Calculated properties

Task: estimate the r2SCAN result for rutile germanium(IV) oxide (P42/mnm).
Answer: volume 9 Å³/atom
As measured, it has a volume of 9.22 Å³/atom (diffraction).

Task: estimate the r2SCAN result for trigonal discandium carbide (P-3m1) (at 8 GPa).
Answer: volume 17 Å³/atom

Q: What does HSE06 give for 3C-aluminium nitride (at 6 GPa)?
A: The volume is 10 Å³/atom.
Measurements on AlN (P63mc) at ambient pressure find a volume of 10.43 Å³/atom (diffraction).

Task: estimate the SOGGA result for rhombohedral NaBrF2 (R-3m).
Answer: volume 18 Å³/atom

Task: estimate the PET-OMat-S (machine-learned potential) result for tetragonal TiFe3Al2 (P4/mmm) (-2.4% biaxial strain in the (001) plane).
Answer: volume 12 Å³/atom

Task: estimate the MACE-MPA-0 (machine-learned potential) result for hexagonal titanium(IV) oxide (P63/mmc).
Answer: volume 25 Å³/atom
When TiO2 (P42/mnm) is measured, the volume is 10.41 Å³/atom (diffraction).

Q: What does PET-OMat-S (machine-learned potential) give for orthorhombic Fe2Pt7 (Fmmm)?
A: The volume is 15 Å³/atom.

Task: estimate the vdW-DF2 result for tetragonal Mg2GdAg (I4/mmm) (at 1.5 GPa).
Answer: volume 23 Å³/atom

Task: estimate the PBEsol result for trigonal Ba3Nb2SnO9 (P-3m1) (-2% biaxial strain in the (10-10) plane).
Answer: volume 13 Å³/atom

Q: What does r2SCAN give for monoclinic Sr3Hg2P4 (C2/m)?
A: The volume is 25 Å³/atom.

Q: What does PBEsol give for rhombohedral Ru2AgCu4 (R3m) (+0.75% biaxial strain in the (0001) plane)?
A: The volume is 13 Å³/atom.

Task: estimate the PBEsol result for trigonal NiCu2 (P-3m1).
Answer: volume 11 Å³/atom

Task: estimate the HSE06 result for trigonal MgMoF6 (P-31c) (+1.6% biaxial strain in the (0001) plane).
Answer: volume 14 Å³/atom

Q: What does PBEsol give for monoclinic Sr2LaNbO6 (C2/m)?
A: The volume is 15 Å³/atom.

Q: What does HSE06 give for rhombohedral Au5Sn (R32) (-3% biaxial strain in the (0001) plane)?
A: The volume is 18 Å³/atom.
Experimentally, unstrained Au5Sn (R32) has a volume of 17.88 Å³/atom (diffraction).

Q: What does PBEsol give for tetragonal Rb3OsSe4 (I4/mmm)?
A: The volume is 30 Å³/atom.

Q: What does HSE06+D3 give for Sr2SI2 (R-3m)?
A: The volume is 38 Å³/atom.

Task: estimate the rev-vdW-DF2 result for rhombohedral SnGeO3 (R-3) (+2% uniaxial strain along [11-20]).
Answer: volume 15 Å³/atom

Q: What does HSE06+D3 give for monoclinic CCl3F3Ge (C2/m) (+3% uniaxial strain along [100])?
A: The volume is 23 Å³/atom.

Q: What does r2SCAN+rVV10 give for monoclinic NbHfPt2S8 (C2/m)?
A: The volume is 20 Å³/atom.

Task: estimate the PET-OMAD-S (machine-learned potential) result for Ga2Al2B3As7 (R3m) (+3% biaxial strain in the (0001) plane).
Answer: volume 20 Å³/atom

Task: estimate the rVV10 result for triclinic C14H16Cl2N2O6 (P-1) (at 4 GPa) (remark: doubtful: the cell isn't fully relaxed).
Answer: volume 8 Å³/atom
As measured, C14H16Cl2N2O6 (P-1) at ambient pressure has a volume of 9.91 Å³/atom (180 K, diffraction).

Task: estimate the PBEsol result for CaVCrB6 (Imm2).
Answer: volume 9 Å³/atom

Task: estimate the PBEsol result for Pb4Sn3Te7 (R3m) (-1.2% biaxial strain in the (0001) plane).
Answer: volume 32 Å³/atom

Q: What does SevenNet-0 (machine-learned potential) give for monoclinic Y5Mo2O12 (C2/m) (-1.5% uniaxial strain along [100])?
A: The volume is 14 Å³/atom.
In the lab, unstrained Y5Mo2O12 (C2/m) shows a volume of 13.10 Å³/atom (diffraction).

Q: What does r2SCAN give for Hg5ZnS4TeSe (Pm) (at 0.5 GPa)?
A: The volume is 27 Å³/atom.

Q: What does HSE06 give for monoclinic CuBSSe (Cc) (+0.8% biaxial strain in the (100) plane)?
A: The volume is 16 Å³/atom.

Q: What does rev-vdW-DF2 give for Hf2ZrVSe8 (C2/m)?
A: The volume is 24 Å³/atom.

Q: What does optB88-vdW give for Zr2CoNiBi2 (P-4m2)?
A: The volume is 20 Å³/atom.

Task: estimate the HSE06 result for cubic LiZrCoSi (F-43m).
Answer: volume 13 Å³/atom

Q: What does r2SCAN give for Mg2ZnHgSSe3 (Pm) (at 4 GPa)?
A: The volume is 24 Å³/atom.

Task: estimate the PBEsol result for tetragonal ZrV3 (P4/nmm).
Answer: volume 15 Å³/atom